First-principles data

Al$_2$InMgSr (Imm2, no. 44)
functional: TPSS
atomic volume: 24.8 Å³/atom

KNaS (P4/nmm, no. 129)
functional: HSE
atomic volume: 28.3 Å³/atom

Pb2OFI (Cmme)
functional: SevenNet-0+D3(BJ) (machine-learned potential)
atomic volume: 23.4 Å³/atom

B19 IrW, +1.6% biaxial strain in the (001) plane
functional: HSE
atomic volume: 15.1 Å³/atom
experimental value: unstrained IrW (Pmma): volume 14.78 Å³/atom (diffraction)

beta-NOTa
functional: r²SCAN
atomic volume: 10.7 Å³/atom
experimental value: volume 10.76 Å³/atom (diffraction)

Zr6WPt (I4/mmm)
functional: r²SCAN
atomic volume: 20.7 Å³/atom

IrO$_5$W (Amm2, no. 38)
functional: DFT-LDA
atomic volume: 12.7 Å³/atom

AlB$_3$N$_4$ (P-4m2, no. 115), +1.5% uniaxial strain along [110]
functional: PET-OMat-S (machine-learned potential)
atomic volume: 7.1 Å³/atom

B$_4$Nb$_3$ (Immm, no. 71), -0.8% biaxial strain in the (100) plane
functional: r²SCAN
atomic volume: 10.3 Å³/atom
experimental value: unstrained B4Nb3 (Immm): volume 10.97 Å³/atom (diffraction)

TlHfS2Cl (P21/m), -3% uniaxial strain along [010]
functional: GGA-PBEsol
atomic volume: 25.1 Å³/atom

InGa3N4 (Amm2)
functional: GFN1-xTB (tight binding)
atomic volume: 13.9 Å³/atom

InLuSe$_2$ (Cm, no. 8)
functional: BEEF-vdW
atomic volume: 29.0 Å³/atom

Au$_3$GeS$_4$ (I-42m, no. 121)
functional: MACE-MPA-0 (machine-learned potential)
atomic volume: 22.3 Å³/atom

Al$_2$Hf$_5$ (C2/m, no. 12), at 6 GPa
functional: r²SCAN+rVV10
atomic volume: 19.0 Å³/atom

B$_4$YZr (P6/mmm, no. 191)
functional: r²SCAN+rVV10
atomic volume: 11.1 Å³/atom

Cs$_4$K$_2$Rb$_2$SSe$_3$ (Fmm2, no. 42)
functional: GAM
atomic volume: 47.5 Å³/atom